Formula & Space group & System & Method & Remark & Result & experimental value \\
\hline
TiZrHfSe6 & R3 & free-standing 2D crystal, 2 layers & PBE+D3(BJ) & - & ⟨d_NN⟩ 2.597 Å; out-of-plane distance between the outermost atoms 9.177 Å; average interlayer spacing 6.014 Å & - \\
Ga2PSb & P-4m2 & - & SevenNet-l3i5 (machine-learned potential) & - & atomic volume 24.9 Å3/atom & - \\
aluminium arsenide & - & neutral arsenic-on-aluminum antisite defect (As_Al), 32-atom cell & DFT-PBE & - & average outward movement of the atoms coordinating the defect site 0.142 Å; largest atomic shift in the host crystal 0.142 Å & - \\
Ba2CaZr3O9 & Amm2 & - & DFT-r2SCAN & doubtful: it includes the strain energy of another functional's geometry & ΔE_f -3.57 eV per atom & - \\
ferroelectric lithium metatantalate & R3c & - & DFT-PBE & - & atomic volume 10.8 Å3/atom & volume 10.56 Å³/atom (diffraction) \\
HfZrO4 & Pc & - & SCAN & doubtful: it includes the strain energy of another functional's geometry & ΔE_f -3.87 eV per atom & - \\
Zr2N2S & P63/mmc & substitutional arsenic impurity at the sulfur site (As_S), 1 in 6 & DFT (LDA) & doubtful: it includes the strain energy of another functional's geometry & substitutional energy 3.06 eV & - \\
Al2Sc2YN5 & C2/m & neutral aluminum vacancy (V_Al), 30-atom cell & DFT-PBE & - & average outward movement of the atoms coordinating the defect site 0.210 Å; largest atomic shift in the host crystal 0.283 Å & - \\
Ni2CoSi6 & P-3m1 & - & PET-OMat-S (machine-learned potential) & - & ΔE_f -0.41 eV per atom & - \\
gold monoselenide & - & (010)-oriented film, about 8 Å thick, with Ag for the outermost Au & HSEsol & - & theoretical band gap 0.63 eV & - \\
CdZnSeTe & R3m & (11-20) surface, 6.6 Å film & DFT-PBE & - & ⟨d_NN⟩ 2.536 Å; separation of the film's two opposite outermost atomic planes 4.715 Å; shortest interatomic distance 2.406 Å & - \\
baddeleyite (zirconium(IV) oxide) & - & - & revTPSS & - & theoretical minimum direct band gap 3.757 eV & smallest direct gap 5.3 eV (monoclinic, electron energy loss spectroscopy) \\